[PBEsol] CSiO4 in P63: cell volume per atom = 11.6 Å3/atom
[PBEsol] CuIn3 in C2/m: cell volume per atom = 21.3 Å3/atom
[MACE-MPA-0 (machine-learned potential)] LiCoF4 in P21/c, -2% uniaxial strain along [100] (remark: not the ground state): cell volume per atom = 11.5 Å3/atom; vs measured: unstrained LiCoF4 (P21/c): volume = 10.61 Å³/atom (diffraction)
[PBEsol] rutile HfO2 in P42/mnm: cell volume per atom = 12.2 Å3/atom; vs measured: HfO2 (P21/c): volume = 11.53 Å³/atom (diffraction)
[r2SCAN+D3(BJ)] β-In2Se3 in R-3m: cell volume per atom = 25.4 Å3/atom; vs measured: volume = 27.85 Å³/atom (diffraction)
[PBEsol] barium disulfide in Cmcm: cell volume per atom = 30.7 Å3/atom; vs measured: BaS2 (C2/c): volume = 29.04 Å³/atom (diffraction)
[GFN1-xTB (tight binding)] titanium dioxide in P3_121, ε_[1-100] = +0.8%, uniaxial: cell volume per atom = 17.1 Å3/atom; vs measured: unstrained TiO2 (P42/mnm): volume = 10.41 Å³/atom (diffraction)
[r2SCAN] Mn4N in Pm-3m (remark: doubtful): cell volume per atom = 12.7 Å3/atom; vs measured: volume = 11.57 Å³/atom (diffraction)